Calculated properties

Compound  Symmetry  Case  Functional  Volume [Å³ per atom]  measured
CdMgS2  P-4m2  -  DFT-HSE06  24  -
rhombohedral perovskite CuLaO3  -  under uniaxial strain of -1% in the [11-20] direction  DFT-PBEsol  11  unstrained CuLaO3 (R-3c): volume 11.54 Å³/atom (diffraction)
HfZr4Zn  P4/mmm  -0.75% biaxial strain in the (100) plane  DFT-r2SCAN  21  -
Pb5Ge4Si7  Pm  -  DFT-r2SCAN  26  -
ZrS2 (zirconium(IV) sulfide)  Fd-3m  -  MACE-MPA-0 (machine-learned potential)  24  -
Al3CoTi4  Cm  under biaxial strain of -1% in the (001) plane  PET-OMat-S (machine-learned potential)  15  -
Zr2LaNaO6  P4/mmm  -  DFT-r2SCAN  14  -
Ni2Fe3  P4/mmm  under uniaxial strain of -0.8% in the [100] direction  MACE-MPA-0 (machine-learned potential)  11  -